DFT results

orthorhombic LuPrSe3 (Cmcm, no. 63) was studied in B3LYP, where its E_f equals -2.15 eV per atom. Within DFT-PBEsol, B20 CoSi is found to have an elastic tensor component C33 of 407 GPa, an elastic tensor component C44 of 131 GPa and an elastic tensor component C66 of 131 GPa. Measurements on it find a C44 of 115.9 GPa (single crystal, 300 K). Within AM05, hexagonal Ni5Pr (P6/mmm, no. 191) is found to have an E_f of -0.24 eV per atom. When it is measured, the formation enthalpy is -161 kJ/mol (298 K, uses interpolated dissolution enthalpy for Pr, aluminium solution calorimetry). Within rVV10, orthorhombic IrGe (Pnma, no. 62) is found to have a volume per atom of 16.6 Å³ per atom. When it is measured, the volume is 15.37 Å³/atom (diffraction). antifluorite Rb2O was studied in DFT-HSE06, where its volume per atom equals 25.9 Å³ per atom. As measured, it has a volume of 25.52 Å³/atom (diffraction). Within PET-OMat (a learned potential that was trained on PBE), at its own relaxed structure and not DFT's, cervantite (SbO2) is found to have a volume per atom of 13.6 Å³ per atom. Measurements on it find a volume of 12.81 Å³/atom (diffraction). Within DFT-HSE06, orthorhombic Hg3Cs2S4 (Ibam, no. 72) is found to have a lattice parameter along the a axis of 6.392 Å, a cell length b of 11.787 Å and a unit cell dimension c of 14.631 Å. Experiment gives it a = 6.278, b = 11.601, c = 14.431 Å (293 K, diffraction, on the paper's own axes). Within HSEsol, cubic Al20Ti2La (Fd-3m, no. 227) is found to have a total magnetic moment per atom of 0.00 μB per atom. Within vdW-DF3-opt2, vulcanite CuTe (Pmmn) is found to have a volume per atom of 22.5 Å³ per atom. Measurements on it find a volume of 21.37 Å³/atom (diffraction). Na3MoO4Cl (P4/nmm) was studied in vdW-DF-cx, where its volume per atom equals 16.9 Å³ per atom. In the lab, it shows a volume of 16.66 Å³/atom (296 K, diffraction). BaGa4Se7 (Pc) was studied in DFT-HSE06, where its lattice parameter along the a axis equals 7.677 Å, its cell length b equals 6.583 Å, its unit cell dimension c equals 14.968 Å and its ∠(a, c) equals 120.73 deg. As measured, it has a = 7.625, b = 6.511, c = 14.702 Å (X-ray diffraction, on the paper's own axes). Within DFT (LDA), β-TiBa2O4 is found to have a volume per atom of 16.7 Å³ per atom. When it is measured, the volume is 17.61 Å³/atom (diffraction).